Computed values

[WC] wurtzite InN (P6₃mc): average volume per atom = 15.5 Å³/atom; vs experiment: volume 15.39 Å³/atom (diffraction)
[PBE+D3(BJ)] W3MoSe8 (Imm2), +1.6% biaxial strain in the (010) plane: average volume per atom = 20.4 Å³/atom
[PBE] tetragonal Cd₅Ge₃H (I4/mcm): average volume per atom = 20.6 Å³/atom
[SevenNet-0 (machine-learned potential)] tetragonal Pd₂Pt₃ (I4/mmm): average volume per atom = 15.7 Å³/atom
[SevenNet-l3i5 (machine-learned potential)] monoclinic N₈TeWZn₆ (Pm), +1.2% strain applied along the [001] axis: average volume per atom = 12.9 Å³/atom
[MACE-MPA-0 (machine-learned potential)] monoclinic CoNiS₄Si (Cm): average volume per atom = 16.3 Å³/atom
[Stillinger-Weber (force field)] tetragonal CdS₂SeZn₂ (I4̄m2), +2% strain applied along the [100] axis: average volume per atom = 22.8 Å³/atom
[PBE+D3] Al4Sb3P (P-43m), +1% uniaxial strain along [111]: average volume per atom = 27.1 Å³/atom
[PBEsol] BaPbHf2O6 (P4/mmm): average volume per atom = 14.2 Å³/atom
[PBEsol] spinel Al₂MgS₄, +1% equibiaxial strain in (001): average volume per atom = 18.9 Å³/atom; vs experiment: unstrained Al2MgS4 (Pnma): volume 19.10 Å³/atom (diffraction)
[r²SCAN+rVV10] ferroelectric LiO₃Ta (R3c): average volume per atom = 10.4 Å³/atom; vs experiment: volume 10.56 Å³/atom (diffraction)
[PBE] orthorhombic CrNdSe₃ (Pnma): average volume per atom = 22.0 Å³/atom
[PBEsol] rhombohedral Be₄CdS₃Se₂ (R3m): average volume per atom = 17.1 Å³/atom
[Stillinger-Weber (force field)] tetragonal ordered Cd₀.₆Hg₀.₄S (I4̄m2): average volume per atom = 25.0 Å³/atom
[PBE] anti-CdI2-type CTa₂: average volume per atom = 13.9 Å³/atom; vs experiment: volume 13.77 Å³/atom (293 K, diffraction)
[PBEsol] Hf3ZrN2 (Amm2), -1.2% uniaxial strain along [001]: average volume per atom = 15.1 Å³/atom